Calculated properties

| compound | space group | case | measured | theory | remark | calculated Eg [eV] |
|---|---|---|---|---|---|---|
| CaSrF4 | P4/mmm | - | - | DFT (PBEsol) | - | 6.90 |
| GdC2 | I4/mmm | (110) surface, 5.2 Å film | - | DFT (PBEsol) | not the ground state | 0.00 |
| W2S3Se | Cm | sheet, 5 layers | - | PBE+D3(BJ) | - | 0.00 |
| Zr4Co4Bi3Sb | P-43m | - | - | DFT (r2SCAN) | - | 1.16 |
| Si2GeSn(11-20) slab | P3m1 | 4.1-Å-thick slab passivated with hydrogen | - | DFT (PBEsol) | - | 2.41 |
| InGaSe2 | P3m1 | - | - | PBE+D3 | - | 0.30 |
| BiSbSeTe2 | R3m | two-dimensional crystal, 3 ML | - | hybrid DFT (HSE06) | - | 0.51 |
| Ga8TeSSe6 | Cm | - | - | PBE0@PBE | - | 2.19 |
| IrGe | Pnma | (001) surface, 12.5 Å film | bulk IrGe (Pnma): band gap 0 eV (a metal, no gap) | WC | - | 0.00 |
| HfZrSiGeO8 | Pm | - | - | DFT (PBEsol) | - | 3.72 |
| FeAuTe2(10-10) slab | P-3m1 | 10.7 Å thin film | - | PW91 | doubtful | 0.00 |
| Ga2Al2P3As | Amm2 | - | - | GW (G₀W₀@PBEsol) | - | 1.92 |
| In2AlCu3O6 | C2/m | - | - | DFT (r2SCAN) | - | 1.06 |
| HfNi | - | (010) film, about 15 Å thick, with Zr for the outermost Hf | - | DFT (PBE) | - | 0.00 |
| MgCaF4 | P4/mmm | - | - | r2SCAN+D4 | - | 7.07 |
| Si3Ge(010) slab | Cc | 13.5-Å-thick slab passivated with hydrogen | - | DFT (PBE) | - | 0.00 |
| Cd2SiO4(010) slab | Pbam | 14.6 Å thin film | - | DFT-LDA | - | 0.76 |
| MgCaO4(001) slab | P21/c | 7.7 Å thin film | - | HSE06@PBE | - | 4.86 |
| Al2Ga3PSb4(100) slab | Imm2 | 4.2 Å thin film | - | DFT (PBE) | - | 0.57 |
| Sn3AgAu2 | P-6m2 | - | - | DFT-LDA | - | 0.00 |
| wurtzite AlAs | - | - | AlAs (sphalerite, F-43m): band gap 2.23 eV (298 K) | DFT (PBEsol) | - | 1.61 |
| pyrite-type MgF2(001) slab | - | 4.9 Å thin film | bulk MgF2 (P42/mnm): band gap 12.0 eV | DFT (r2SCAN) | - | 6.75 |
| SiGe | P63mc | (10-10) surface, 10.2 Å film, hydrogen-capped | Si0.5Ge0.5 (alloy, amorphous): optical gap 1.45 eV (film, hydrogenated a-Si,Ge:H, about 50 at.% Ge, glow discharge, Tauc plot) | DFT (PBEsol) | - | 0.65 |
| arsenopyrite (FeAsS) | - | (001) face, 8.0 Å thin film | bulk FeAsS (P21/c): band gap 0.78 eV | DFT (PBE) | doubtful | 0.00 |